{"formula": "ordered Ti0.5Hf0.5O2", "sg": "Cmmm", "xc": "PBEsol", "volume [Å³ per atom]": 11.4}
{"formula": "Rh", "xc": "PBE", "volume [Å³ per atom]": 14.1, "measured": "volume = 13.75 Å³/atom (diffraction)"}
{"formula": "CdP2", "sg": "Pna21", "xc": "PBE", "volume [Å³ per atom]": 23.9, "measured": "volume = 23.07 Å³/atom (diffraction)"}
{"formula": "ordered Si0.5Ge0.5", "sg": "Pmma", "case": "-2% (100) biaxial strain", "xc": "Tersoff (force field)", "volume [Å³ per atom]": 20.7}